Computed values

With PET-MAD-S 1.6 (machine-learned potential), we obtain for Pd8TeSe (C2) (under biaxial strain of +1% in the (001) plane) a volume of 16.1 Å³/atom.
With DFT (PBEsol), we obtain for MgCu2SiSe4 (Pmn2_1) (under biaxial strain of +3% in the (010) plane) a volume of 22.4 Å³/atom. When unstrained MgCu2SiSe4 (Pmn21) is measured, the volume is 21.98 Å³/atom (293 K, diffraction).
With SevenNet-0 (machine-learned potential), we obtain for the V-Nb-Co compound V2NbCo3 (P4/mmm) (remark: doubtful: it relaxed to a cell whose proportions differ from the given one's by over 8%) a volume of 12.5 Å³/atom.
Calculations on the La-Pt-Cu-In compound La3Pt2CuIn3 (P-62m) with GAM yield a volume of 25.1 Å³/atom.
With DFT (PBEsol), we obtain for Fe3Si2 (iron silicide) (R-3m) a volume of 12.1 Å³/atom.
Calculations on double perovskite strontium aluminum niobate ([111] axis strained uniaxially by +1.2%) with PET-OMAD-S (machine-learned potential) yield a volume of 11.8 Å³/atom.
Calculations on SrMg2As2O8 (R-3) with hybrid DFT (HSE06) yield a volume of 12.4 Å³/atom.
With r2SCAN+rVV10, we obtain for C18H19F2FeN6O3S2 (Cc) a volume of 10.1 Å³/atom.
Calculations on Na4TeO5 (I4) (-0.5% biaxial strain in the (110) plane) with DFT (r2SCAN) yield a volume of 12.5 Å³/atom. In the lab, unstrained Na4TeO5 (P-1) shows a volume of 11.88 Å³/atom (diffraction).
With DFT (r2SCAN), we obtain for AlGa3P4 (aluminum gallium phosphide) (P3m1) a volume of 20.3 Å³/atom.
With DFT (r2SCAN), we obtain for YLuC3N6 (R3) a volume of 15.7 Å³/atom.
Calculations on CdZn4S2Se3 (R3m) (under biaxial strain of -2.4% in the (0001) plane) with PET-OMat-S (machine-learned potential) yield a volume of 22.6 Å³/atom.
Calculations on Pb3SnCd2Te6 (lead tin cadmium telluride) (P-3m1) (P-3m1 chemical order, 17% hetero-pairs) with hybrid DFT (HSE06) yield a volume of 31.8 Å³/atom.
With PET-OMAD-S (machine-learned potential), we obtain for K2AlGaSe4 (potassium aluminum gallium selenide) (P1) a volume of 29.1 Å³/atom.
Calculations on InTe2 (indium telluride) (P-3m1) (under biaxial strain of -1% in the (10-10) plane) with DFT (r2SCAN) yield a volume of 30.3 Å³/atom.
With hybrid DFT (HSE06), we obtain for the Mo-Ag compound Mo4Ag (I4/m) a volume of 15.8 Å³/atom.